First-principles data

Compound	Space group	Case	Method	V/N [A^3/atom]	observed
tetragonal ZnCdS<sub>2</sub>	No. 115	-	PET-OMAD-S (machine-learned potential)	21.8	-
LiF	-	+2% uniaxial strain along [001]	DFT (PBEsol)	8.1	unstrained LiF (Fm-3m): volume = 8.17 Å³/atom (diffraction)
orthorhombic NiCu<sub>2</sub>	No. 71	-	DFT (PBEsol)	11.0	-
hexagonal Mo<sub>2</sub>AsB	No. 187	-	r2SCAN meta-GGA	13.5	-
galena (PbS)	No. 225	at 3 GPa	DFT (PBEsol)	24.5	PbS (Fm-3m) at ambient pressure: volume = 25.98 Å³/atom (200 K, diffraction)
wurtzite SiC	-	at 6 GPa	DFT (PBEsol)	10.1	SiC (P63mc) at ambient pressure: volume = 10.34 Å³/atom (diffraction)
antifluorite Na<sub>2</sub>O	-	-	r2SCAN meta-GGA	13.8	volume = 14.25 Å³/atom (diffraction)
cubic Ca<sub>3</sub>PCl<sub>3</sub>	-	-	DFT (PBEsol)	25.4	volume = 26.22 Å³/atom (diffraction)
hexagonal ZrC<sub>2</sub>	No. 191	-	r2SCAN meta-GGA	9.8	-
LiAlTe2	I-42d	-	DFT (PBEsol)	29.5	-
rock-salt TaC	Fm-3m	at 2 GPa	DFT-LDA	10.7	TaC (Fm-3m) at ambient pressure: volume = 11.04 Å³/atom (diffraction)
cubic RuWMo<sub>2</sub>	No. 225	-	DFT (PBE)	15.6	-
NaCl-type LaP	-	-	DFT (PBEsol)	26.7	volume = 27.34 Å³/atom (diffraction)
cubic K<sub>3</sub>Bi	-	at 1 GPa	DFT (PBEsol)	36.6	K3Bi (P63/mmc) at ambient pressure: volume = 45.17 Å³/atom (diffraction)
TiWRuAg	P4mm	-	r2SCAN meta-GGA	15.9	-
CsCl-type MgRh	Pm-3m	-	DFT-LDA	14.2	volume = 14.88 Å³/atom (diffraction)